Calculations on TaNbW₂C₂ in Pm, No. 6 with DFT-r2SCAN yield a V/N of 13 Å^3/atom.
With rMS-RPBEl, we obtain for TiPtZn in Cmcm, No. 63 a V/N of 15 Å^3/atom.
With DFT-r2SCAN, we obtain for La4CuIn3 in Pmm2 a V/N of 31 Å^3/atom.
Calculations on Sr₄TiSnO₈ in C2/m, No. 12 with DFT-r2SCAN yield a V/N of 14 Å^3/atom.
Calculations on Mg₄HgS₂Se₃ in R3m, No. 160 with r²SCAN+rVV10 yield a V/N of 25 Å^3/atom.
With Stillinger-Weber (force field), we obtain for Zn₂Hg₂STe₃ in R3m, No. 160 a V/N of 29 Å^3/atom.
With MACE-MPA-0 (machine-learned potential), we obtain for MoAl in Pmma, No. 51 a V/N of 15 Å^3/atom.
With rMS-RPBEl, we obtain for InP in Cmc2₁, No. 36 a V/N of 26 Å^3/atom. In the lab, InP (F-43m) shows a volume of 25.27 Å³/atom (diffraction).
Calculations on YScSb in P4/nmm, No. 129 with SCAN yield a V/N of 25 Å^3/atom.
With DFT-r2SCAN, we obtain for PbTiF6 in Fm-3m (-3% uniaxial strain along [001]) a V/N of 20 Å^3/atom.
Calculations on Ag₃SO₄F in P4̄3m, No. 215 (-2% strain applied along the [110] axis) with TM yield a V/N of 14 Å^3/atom.
Calculations on B5N3P2 in Imm2 with PET-OMAD-S (machine-learned potential) yield a V/N of 8 Å^3/atom.
Calculations on Cs₃Nb₂BiO₉ in P3̄m1, No. 164 with DFT-PBEsol yield a V/N of 14 Å^3/atom.
With DFT-r2SCAN, we obtain for L12 TiPd₃ in Pm3̄m, No. 221 a V/N of 15 Å^3/atom. Experimentally, TiPd3 (Pm-3m) has a volume of 13.94 Å³/atom (diffraction).
Calculations on BaTiAs₂O₈ in P3̄, No. 147 with DFT-HSE06 yield a V/N of 15 Å^3/atom.
With r²SCAN+rVV10+SOC, we obtain for AuCu2Zn in I4/mmm a V/N of 13 Å^3/atom.
Calculations on InGaAl₂P₄ in Amm2, No. 38 ((001) biaxial strain, ε = +0.5%) with GFN1-xTB (tight binding) yield a V/N of 23 Å^3/atom.
With DFT-r2SCAN, we obtain for SrTiN₂ in I4̄2d, No. 122 a V/N of 16 Å^3/atom.
Calculations on MgO₂ in Cmcm, No. 63 with DFT-PBEsol yield a V/N of 10 Å^3/atom.
With DFT-PBEsol, we obtain for KNa₂Sb in Fm3̄m, No. 225 ((001) biaxial strain, ε = -1.6%) a V/N of 28 Å^3/atom.
Calculations on LuTi₂Ga₄ in I4/mmm, No. 139 with DFT-HSE06 yield a V/N of 17 Å^3/atom.
Calculations on Y₃PdAg₂ in P4/mmm, No. 123 with HISS yield a V/N of 23 Å^3/atom.
With DFT-r2SCAN, we obtain for LiMgLaPd₂ in F222, No. 22 a V/N of 20 Å^3/atom.
With rev-vdW-DF2, we obtain for In₂SeS in Cm, No. 8 a V/N of 26 Å^3/atom.